The (110) surface of VRh3Ga2 [P4/mmm] (4.0 Å film) was studied in DFT-r2SCAN, where its mean density of states in a window of roughly ±0.2 eV centred on EF equals 0.937 states/eV per atom.
Within r²SCAN+D3(BJ), a neutral Te-on-In antisite (site 4 of 4) in In4Ga4Se7Te [P1] (32-atom cell, from the pure elements) is found to have a defect formation energy of 2.52 eV.
Within DFT-r2SCAN, a (010)-oriented surface of Y6PdCu5 [Cmmm] (14.6-Å-thick slab) is found to have a surface energy σ of 1.17 J m⁻².
Within HISS, the (001) surface of ScAsSe [Pnma] (18.1 Å film) is found to have an electron affinity χ of 4.53 eV.
A neutral Sn-on-Pt antisite defect (site 2 of 5) in TiPt12Sn3 [P4/mmm] (relative to the pure elements, supercell of 32 atoms) was studied in r²SCAN+SOC (remark: doubtful: it includes the strain energy of another functional's geometry), where its defect formation energy equals 2.73 eV.
RhAl6Ge2 [P-62m] was studied in DFT-r2SCAN, where its mean density of states in a window of roughly ±0.2 eV centred on EF equals 0.174 states/eV per atom.
An ultrathin sheet of Sb2SSe2 [R3m] (1-layer-thick film) was studied in HSE03 (remark: doubtful), where its ionization potential (IP) equals 6.08 eV.
A (11-20)-oriented surface of Zr2Ti2C3N [R-3m] (7.9-Å-thick slab) was studied in vdW-DF3-opt1 (remark: doubtful: it includes the strain energy of another functional's geometry), where its surface energy σ equals 3.23 J m⁻².
Ti2SbTe2 [R-3m] was studied in rVV10, where its frequency of the lowest Γ-point optical mode (negative values denote imaginary frequencies) equals 65.07 1/cm.
W2Cr2CN3 [P-6m2] was studied in vdW-DF, where its mean density of states in a window of roughly ±0.4 eV centred on EF equals 0.575 states/eV per atom.
Within DFT-PBEsol, KSb [P2_1/c] is found to have a cell length a of 7.135 angstrom, a cell length b of 6.961 angstrom and a c-axis length of 13.32 angstrom. Experimentally, it has a = 7.156, b = 6.917, c = 13.355 Å (diffraction, on the paper's own axes).
Within DFT-HSE06, a (10-11)-oriented surface of YSi2 [P6/mmm] (13.1-Å-thick slab) is found to have a mean density of states in a window of roughly ±0.2 eV centred on EF of 0.462 states/eV per atom.